DFT results

BeO (P42/mnm), -1% uniaxial strain along [001]; DFT-PBEsol; volume: 7.1 Å³ per atom [experiment: unstrained BeO (P42/mnm): volume = 6.97 Å³/atom (diffraction)]
TiNbGaC (P63mc); r²SCAN+SOC; volume: 14.0 Å³ per atom
ordered GeSe0.5Te0.5 (No. 160), (0001)-plane biaxial strain: +1%; DFT (LDA); volume: 25.4 Å³ per atom
Y3Sb2Te (No. 164); SG4; volume: 28.4 Å³ per atom
ordered Sn0.5Ge1.5Pb3 (No. 119); DFT-HSE06; volume: 35.1 Å³ per atom
ordered Mg1.5Hg0.5MnS3 (No. 156); MACE-MPA-0 (machine-learned potential) (remark: not the ground state); volume: 23.6 Å³ per atom
In4BPSb4 (R3m); DFT-r2SCAN; volume: 29.9 Å³ per atom
EuY2O4I (P4/mmm); DFT-r2SCAN; volume: 18.4 Å³ per atom